Calculated properties

- tetragonal B2Co2Hf (space group I4/mmm, no. 139): r²SCAN ρph(300 K) in the ab plane 11.01 micro-ohm cm, e-ph resistivity at 300 K (I ∥ c) 4.781 micro-ohm cm, electron-phonon mass enhancement parameter λ 0.242, mean free path of electrons at 300 K 12.59 nm
- orthorhombic LiNaRb2Se4Zn2 (space group C222, no. 21): GGA-PBEsol softest optical mode frequency at q = 0 (negative if unstable) 51.79 cm⁻¹
- monoclinic AlBa4GaTe8 (space group Pm, no. 6): PET-OMat-S (machine-learned potential) VRH shear modulus G 12.72 GPa, Hill-averaged Young's modulus 32.42 GPa, maximum zone-centre phonon frequency ω_max of the modelled cell 319.6 cm⁻¹, mixing energy relative to Ba2AlTe4 and Ba2GaTe4 in the P21/m structure 0.144 meV/atom, Hill-averaged Poisson ratio 0.274, vL (polycrystal) 2.804 km s⁻¹
- B2 RhAl (space group Pm-3m), -2% uniaxial strain along [110]: PET-OMat-S (machine-learned potential) softest optical mode frequency at q = 0 (negative if unstable) 260.2 cm⁻¹
- CsInO2 (space group R-3m): evGW0@PBEsol calculated band gap 3.51 eV
- monoclinic FeOsP4 (space group P2/m, no. 10): HSE calculated band gap 1.37 eV
- Cu2O (space group Pn-3m), +3% uniaxial strain along [110]: r²SCAN energy difference ΔE with respect to the unstrained lattice 0.755 meV/atom, uniaxial stress σ (positive in tension) 0.688 GPa
- SrCu2O2 (space group I41/amd), +1.6% uniaxial strain along [110]: HSE calculated band gap 3.13 eV; vs experiment: unstrained SrCu2O2 (I41/amd): band gap = 3.3 eV
- hexagonal AsBeLi (space group P63mc, no. 186): r²SCAN0 calculated band gap 2.83 eV
- rhombohedral Cd4MgS3Te2 (space group R3m, no. 160), in the MgZn4S3Te2 lattice: MACE-MPA-0 (machine-learned potential) (remark: without LO-TO splitting) maximum zone-center phonon frequency (no LO-TO splitting) 346 cm⁻¹
- trigonal Ge5SiSn2 (space group P3m1, no. 156), ε_[0001] = -3%, uniaxial: PET-OMat-S (machine-learned potential) softest optical mode frequency at q = 0 (negative if unstable) 35.72 cm⁻¹
- monoclinic IrRh5Si4 (space group C2/m, no. 12): GGA-PBEsol electronic density of states near the Fermi level (within about 0.4 eV) 0.249 states/eV per atom, VRH shear modulus G 100.8 GPa, Hill-averaged Young's modulus 264.6 GPa, maximum zone-centre phonon frequency ω_max of the modelled cell 441.5 cm⁻¹, mixing energy relative to Ir3Si2 and Rh3Si2 in the P-3m1 structure 5.268 meV/atom, Hill-averaged Poisson ratio 0.313
- tetragonal AgAu3Cu2 (space group P4/mmm, no. 123): MACE-MPA-0 (machine-learned potential) atomic volume 16.1 Å3/atom
- MgZnPt2O6 (space group R3): GGA-PBEsol atomic volume 10.5 Å3/atom
- rhombohedral CdLi2P2Zn (space group R3m, no. 160): GGA-PBEsol calculated band gap 0.98 eV
- hexagonal Pd2Si3 (space group P63/mmc, no. 194), ε_[0001] = +2.4%, uniaxial: HSE calculated band gap 0.00 eV
- monoclinic AlCl6Rh (space group C2, no. 5): SevenNet-0+D3(BJ) (machine-learned potential) atomic volume 22.4 Å3/atom
- wurtzite boron monoarsenide (space group P63mc, no. 186): PBEsol+D3 atomic volume 13.4 Å3/atom; vs experiment: BAs (F-43m): volume = 13.63 Å³/atom (diffraction)
- RhPt2Zn4 (space group I4/mmm): LDA (remark: doubtful: it includes the strain energy of another functional's geometry) ΔHf -0.42 eV atom⁻¹
- tetragonal Ge2NbSc2Ti (space group P-4m2, no. 115): GGA-PBEsol ΔHf -0.75 eV atom⁻¹
- orthorhombic AsPRh3 (space group I212121, no. 24), +2.4% (100) biaxial strain: r²SCAN (remark: without LO-TO splitting) maximum zone-center phonon frequency (no LO-TO splitting) 375 cm⁻¹
- cubic CaF6Te (space group Fm-3m, no. 225): GGA-PBEsol atomic volume 20.2 Å3/atom
- MoW2N3 (space group R32): LDA ΔHf -0.82 eV atom⁻¹
- zinc-blende magnesium selenide, -0.75% (110) biaxial strain: WC atomic volume 26.0 Å3/atom
- monoclinic CoIr2Ni (space group C2/m, no. 12): LDA electronic density of states near the Fermi level (within about 0.2 eV) 1.516 states/eV per atom, average vF 3.043 10⁵ m/s, degree of spin polarisation around EF -11.29 %, maximum spin magnetic moment on a single atom 1.385 μ_B
- tetragonal AlBN2 (space group P-4m2, no. 115), external pressure of 2.5 GPa: r²SCAN unit-cell edge length a 2.792 angstrom, c 4.102 angstrom, volumetric mass density 3.417 g/cm³, average nearest-neighbor distance 1.690 angstrom, shortest center-to-vertex distance in the B coordination polyhedron 1.644 angstrom, longest B–neighbour distance in the first coordination sphere 1.644 angstrom
- tetragonal Hf2N2O (space group I4/mmm, no. 139): r²SCAN softest optical mode frequency at q = 0 (negative if unstable) 169.9 cm⁻¹, average lattice thermal conductivity at 300 K 28.14 W/m-K, lattice thermal conductivity in the c direction at 300 K 20.16 W/m-K, isotopically pure lattice thermal conductivity κ_pure at 300 K, averaged over x, y and z 28.28 W/m-K
- orthorhombic B2FeNi3 (space group Fmm2, no. 42): PET-OMat-S (machine-learned potential) (remark: not the ground state; without LO-TO splitting) maximum zone-center phonon frequency (no LO-TO splitting) 492 cm⁻¹
- hexagonal In2PTi6 (space group P-62m, no. 189): HISS calculated band gap 0.00 eV
- hexagonal N2NbY (space group P63/mmc, no. 194): HSE calculated band gap 0.27 eV
- tetragonal GeLaNi (space group I41md, no. 109), in the LaIrGe lattice: HSE electronic density of states near the Fermi level (within about 0.2 eV) 0.625 states/eV per atom
- orthorhombic As2BaCdSr (space group Cmc21, no. 36): HSE longest Sr–neighbour distance in the first coordination sphere 3.630 angstrom